delta-Ga2O3 by r2SCAN → lattice constant a 9.286 Å; vs experimental value: Ga2O3 (Ia-3): a = 9.255 Å (film, X-ray diffraction)
trigonal Ge7SiC4 (P3m1) by r2SCAN → lattice constant a 3.437 Å, lattice constant c 17.69 Å